DFT results

According to PBEsol, the (010) Ga4AlAs5 surface [Cm] (8.0 Å thick film) has an electron affinity of 4.0 eV.
According to PET-OMat-S (machine-learned potential), the (010) orthorhombic dinickel germanide surface (5.8 Å thick film) has an E_surf of 1.6 J/m^2.
According to HSE06@PBE, a 2D sheet of Hf2ZrS6 [P-31m] (2 layers thick) has an ionisation energy of 6.9 eV.
According to r²SCAN+D3(BJ), a sheet of InGa3Se4 [Cm] (1 layer) (remark: doubtful) has an ionisation energy of 6.0 eV.
According to PW91, PdNiGeSi [Pmm2] has an electronic density of states near the Fermi level (within about 0.4 eV) of 0.292 states/eV per atom.
According to PBE, Mo3CrN4 [P-6m2] (remark: doubtful; without LO-TO splitting) has a highest Γ-point phonon frequency of 603 cm⁻¹.
According to PET-OMat-S (machine-learned potential), Hf2TiNiSi4 [Pm] has a Hill shear modulus of 44.03 GPa, an isotropic Young's modulus in the Voigt–Reuss–Hill (VRH) scheme of 116.9 GPa, a largest normal-mode wavenumber at the simulation cell's Brillouin-zone center of 428.9 cm⁻¹, a mixing enthalpy with respect to Pm Ti3NiSi4 and Pm Hf3NiSi4 of 15.65 meV/atom, a Poisson's ratio (Voigt–Reuss–Hill average) of 0.327 and a longitudinal sound speed in the polycrystalline material of 4.753 km s⁻¹.
According to LDA, Pd3Pt5Se8 [P1] (remark: doubtful: it includes the strain energy of another functional's geometry) has a mixing enthalpy with respect to P42/m PdSe and P42/m PtSe of -2.144 meV/atom.
According to LDA, α-tin [Fd-3m] has a V/N of 34 Å3/atom. In the lab, it shows a volume of 34.19 Å³/atom (diffraction).
At the PET-OMAD-S (machine-learned potential) level, tellurium-I shows a V/N of 32 Å3/atom. Experimentally, Te (P3121) has a volume of 34.00 Å³/atom (diffraction).
At the r2SCAN level, Al5NbC6 [C2/m] (remark: doubtful: it includes the strain energy of another functional's geometry) shows an E_f of 0.2 eV per atom.
At the PBE level, WMn2Sn [Fm-3m] shows a V/N of 14 Å3/atom. As measured, WMn2Sn (Fm-3m) has a volume of 15.75 Å³/atom (diffraction).
At the HSE06 level, rutile TiO2 [P42/mnm] shows a calculated E_gap of 3.3 eV. In experiments on it, the band gap is 3.1 eV (rutile, nominal reported gap).
At the HSE06@PBE level, a 2D sheet of aluminium chloride (AlCl3) [C2/m] (3 layers thick) shows a calculated E_gap of 6.7 eV.
According to PBEsol, the (110) fluorite-type platinum dialuminide surface (10.4 Å thick film) has a WF of 4.6 eV.
At the RPBE level, the (100) PbSbO2Br surface [I4mm] (5.9 Å thick film) shows an E_surf of 0.4 J/m^2.
At the rev-vdW-DF2 level, Sn8Se7S [Cm] shows a density ρ of 5.906 g cm⁻³, a mean NN distance of 2.747 angstrom, a lattice parameter a of 8.827 angstrom, a lattice constant b of 8.377 angstrom, a c-axis length of 11.67 angstrom and a conventional unit cell angle β of 90.01 degrees.
At the PBEsol+D3 level, Cd2SeS [Cm] shows a V/N of 26 Å3/atom.
According to HSE06, magnesium tin nitride (MgSnN2) [P3m1] has a calculated minimum direct band gap of 0.728 eV. When MgSnN2 (alloy, Fm-3m) is measured, the band gap is 2.3 eV.
At the PBEsol0 level, cubic potassium zinc fluoride shows a calculated maximum gap around the Fermi energy of 6.853 eV and a calculated HOMO-LUMO gap of 6.853 eV.
According to r²SCAN+D3(BJ)-ATM, CdZnTe2 [R3m] has a calculated maximum gap around the Fermi energy of 1.265 eV and a calculated HOMO-LUMO gap of 1.265 eV.
According to r2SCAN, the (110) surface of NaYAgIn [P4mm] (10.3 Å film) (remark: doubtful: it includes the strain energy of another functional's geometry) has an E_surf of 0.7 J/m^2.
According to PET-OMat-S (machine-learned potential), the (110) LiPd2Sn surface [Fm-3m] (4.4 Å thick film) has an E_surf of 0.8 J/m^2.
According to LDA, Si2COS [Cc] has a calculated E_gap of 2.6 eV.
At the PBE+D3(BJ) level, the (100) Ga4AlP4As surface [Imm2] (5.8 Å thick film) shows an electron affinity of 5.1 eV.
According to r2SCAN, Hf5Ga3 [P6_3/mcm] has an electronic density of states near the Fermi level (within about 0.4 eV) of 0.632 states/eV per atom.
According to PBEsol, the (11-20) surface of W2CSi [P-6m2] (10.4 Å film) has a mean NN distance of 2.216 angstrom, a height difference between the highest and lowest nuclei in the film of 9.141 angstrom and a closest atom–atom distance of 1.993 angstrom.
According to MS2, a (110)-oriented surface of tin disulfide (SnS2) [I-42d] (13.6 Å thick film) has an ionisation energy of 6.7 eV. Experimentally, SnS2 (P-3m1) has an ionisation energy of 6.54 eV.
At the HSE06 level, Mg6Zn2Te7I [Cm] (closely spaced impurity pair) (remark: doubtful) shows a calculated maximum gap around the Fermi energy of 1.367 eV.
According to r2SCAN, a Mo substitutional on As in lutetium arsenate (LuAsO4) [I4_1/amd] (1-in-8 replacement) has a M_tot per cell of 1 Bohr magnetons and a highest spin magnetic moment among all atomic sites of 0.422 Bohr magnetons.
At the PBEsol level, Rb3Ge3BrCl2I6 [Cm] shows a V/N of 36 Å3/atom.
According to MACE-MPA-0 (machine-learned potential), neutral interstitial O in Ge2N2O [Cmc2_1] (30-site supercell, all Δμ = 0 relative to the elemental phases) has a defect formation enthalpy ΔHf of 0.8 eV.